Simulation summary

According to r2SCAN linear response, FeKO$_{2}$ (space group I-42d) has a spin-wave bandwidth (linear response) of 172 meV, a Weiss temperature from linear-response exchange parameters of -1422 K and a magnon velocity from linear response of 52.2 km/s.
According to r2SCAN+U+rVV10, WCrCsCl$_{6}$ (space group Cm) has a site magnetic moment (max.) of 3.41 μ_B, a net magnetization of 0.00 T and a magnetic energy difference ΔE = E$_{other}$ − E$_{FM}$ (lowest-energy other order) of -107.5 meV per magnetic atom.
According to r2SCAN+U, CoF3 (space group Immm) has a magnetic moment of 0.00 μB/atom.
According to hybrid DFT (HSE06), K3TmO3 (space group C2/m) (remark: 4f levels left out) has a calculated smallest direct band-gap energy E$_{g}$,dir of 3.73 eV.
According to DFT (r2SCAN), Sc$_{2}$NaRbO$_{4}$ (space group C2/m) has a magnetic moment of 0.00 μB/atom.
At the DFT-PBE level, ScYS$_{3}$ (space group Pnma) shows a mass per unit volume of 3.57 g/cc, an energy above the convex hull of competing phases of 15 meV/atom and a cohesive energy of 5.51 eV atom⁻¹. When ScYS3 (orthorhombic, Pna21) is measured, the density is 3.63 g/cm³ (single crystal, X-ray density).
According to DFT (r2SCAN), AgHS (space group P2$_{1}$3) has a mass per unit volume of 3.66 g/cc, an energy above the convex hull of competing phases of 44 meV/atom and a cohesive energy of 2.82 eV atom⁻¹.
At the r2SCAN+U level, MnHgF$_{6}$ (space group R-3) shows a mass per unit volume of 5.78 g/cc.
According to DFT (r2SCAN), WFePb$_{2}$O$_{6}$ (space group Fm-3m) has a magnetic moment of 0.40 μB/atom.
According to r2SCAN+rVV10, B1 AgBr has a mass per unit volume of 6.61 g/cc, an energy above the convex hull of competing phases of -53 meV/atom and a cohesive energy of 2.76 eV atom⁻¹. Experiment gives AgBr (Fm-3m) a density of 6.473 g/cm³ (bromyrite, 298 K) and a cohesive energy of 477 kJ/mol (heats of formation).
According to r2SCAN+U, MnSbO$_{3}$H (space group Cc) has a magnetic moment of 0.00 μB/atom.
At the DFT (r2SCAN) level, Mn3AsSe2 (space group R3m) shows a calculated bandgap of 0.00 eV.
At the r2SCAN+rVV10 level, Zn$_{2}$CsPS (space group I4mm) shows a magnetic moment of 0.00 μB/atom.
At the DFT (r2SCAN) level, Co$_{3}$ZrB$_{2}$ (space group P6/mmm) shows an E$_{f}$ of -0.47 eV atom⁻¹.
At the r2SCAN+U level, MoWO$_{6}$ (space group Pc) shows an E$_{f}$ of -2.05 eV atom⁻¹.
According to DFT (r2SCAN), Pt$_{3}$Mn (space group P6$_{3}$/mmc) has an E$_{f}$ of -0.44 eV atom⁻¹.
According to DFT (r2SCAN), Tc$_{3}$Cr$_{3}$La$_{5}$O$_{18}$ (space group Cm) has a site magnetic moment (max.) of 2.27 μ_B, a net magnetization of 0.00 T and a magnetic energy difference ΔE = E$_{other}$ − E$_{FM}$ (lowest-energy other order) of -150 meV per magnetic atom.
At the DFT (r2SCAN) level, Co$_{3}$MnSc$_{2}$ (space group R-3m) shows an average volume per atom of 14.4 Å3/atom.
At the DFT (r2SCAN) level, RbOH (space group Cmc2$_{1}$) shows a shear modulus of 13 GPa and an elastic modulus (E) of 33 GPa.
At the DFT (r2SCAN) level, Re$_{7}$B$_{3}$ (space group P6$_{3}$mc) (wavelength: 633, thickness: 10) shows a C* value in CIELAB colour space of 4, a solar absorption efficiency of a flat surface of 38 %, a visible light transmittance of a 10 nm thick film of 16 % and a hyperbolic bandwidth of 0.00 eV.
At the DFT (r2SCAN) level, Al$_{2}$PtRu (space group P4/mmm) shows an E$_{f}$ of -0.98 eV atom⁻¹.
At the DFT (r2SCAN) level, Cd$_{3}$LiKS$_{4}$ (space group R3m) shows an electronic dielectric permittivity ε$_{el}$ (r2SCAN meta-GGA) of 4.73.
According to DFT (r2SCAN), LiLa2FeO6 (space group R-3) has a mass per unit volume of 6.47 g/cc, an energy above the convex hull of competing phases of -91 meV/atom and a cohesive energy of 5.89 eV atom⁻¹.
According to r2SCAN+rVV10, YRb$_{3}$Cl$_{6}$ (space group P4$_{2}$/m) has an average volume per atom of 30.1 Å3/atom.
At the DFT-PBE level, Ni2Mn5O12 (space group P-1) shows a calculated smallest direct band-gap energy E$_{g}$,dir of 0.77 eV.
At the r2SCANh level, tetragonal HfSrO$_{3}$ (space group I4/mcm) shows a calculated smallest direct band-gap energy E$_{g}$,dir of 5.61 eV and a mass per unit volume of 7.66 g/cc. Experiment gives HfSrO3 (Pnma) a band gap of 6.1 eV (film, spectroscopic ellipsometry). Experiment gives HfSrO3 (perovskite) a density of 7.74 g/cm³ (from unit-cell volume).
At the hybrid DFT (HSE06) level, Li$_{3}$BO$_{3}$ (space group Cc) shows a calculated smallest direct band-gap energy E$_{g}$,dir of 7.40 eV.
According to DFT (r2SCAN), K$_{2}$CsP (space group P-3m1) has an average volume per atom of 38.5 Å3/atom.
At the mBJ level, CdPo (space group F-43m) shows a calculated mBJ band gap indirectness (E$_{dir}$ − E$_{g}$) of 0.00 eV.
At the hybrid DFT (HSE06) level, Rb2PdF5 (space group P4/mmm) shows a site magnetic moment (max.) of 0.57 μ_B and a net magnetization of 0.00 T.
According to r2SCAN+D4, NbLiBr$_{6}$ (space group R-3) has an energy above the convex hull of competing phases of 37 meV/atom.
At the r2SCAN+U level, MnAs$_{2}$O$_{4}$ (space group P2$_{1}$) shows a mass per unit volume of 4.08 g/cc and an energy above the convex hull of competing phases of -36 meV/atom.